Simulation summary

When Cs4Pr2Se3S4 (space group No. 3) is calculated with DFT-r2SCAN, the atomic volume is 33.8 Å3/atom. In the lab, MnSe (P63mc) shows a volume of 24.70 Å³/atom (diffraction). We ran DFT-HSE06 on γ-manganese selenide and found that its atomic volume is 25.9 Å3/atom. We ran r²SCAN+rVV10 on Cs2TeI6 (space group Fm-3m) and found that its atomic volume is 44.3 Å3/atom. In experiments on NbSi2 (P6222), the bulk modulus is 191.5 GPa (single crystal, resonant ultrasound spectroscopy). We ran DFT-r2SCAN on C11b niobium disilicide (space group No. 139) and found that its incompressibility is 180 GPa. We ran DFT-r2SCAN on Ba3CaMg5Bi6(31-2) surface (space group No. 8) and found that its surface formation energy is 0.45 J/m2. We ran HSEsol on Li2CuSb (space group F-43m) and found that its magnetization M is 0.00 μ_B/atom. We ran DFT-r2SCAN on CdZnGa3As3S2 (space group No. 8) and found that its calculated E_gap is 1.10 eV. We ran r²SCAN+U on Cu5Ta3O10 (space group No. 12) and found that its magnetization M is 0.00 μ_B/atom. When Gd8Sc8W7TeO48 (space group No. 1) is calculated with DFT-HSE06, the calculated E_gap is 3.92 eV. We ran r²SCAN, with independent particles on MoRe4N3 (space group No. 194) and found that its imaginary part of the film's refractive index at 365 nm is 2.59 and its 365 nm refractive index (RI) of the film is 3.53. When rhombohedral barium titanate is calculated with DFT-HSE06, the magnetization M is 0.00 μ_B/atom. We ran r²SCAN+U on copper molybdate-III and found that its shear modulus G is 54 GPa and its Young's modulus of elasticity is 139 GPa. When KMgBr3 (space group Pnma) is calculated with DFT-HSE06, the calculated smallest direct gap is 5.23 eV. We ran DFT-r2SCAN on the (311) surface of BaCaIr4 (space group F-43m) and found that its surface formation energy is 1.23 J/m2. When the (511) surface of ZnS2 (space group Pa-3) is calculated with DFT-r2SCAN, the surface formation energy is 0.43 J/m2. We ran r²SCAN+rVV10 on Cs2BrCl5(101) surface (space group No. 11) and found that its surface formation energy is 0.21 J/m2.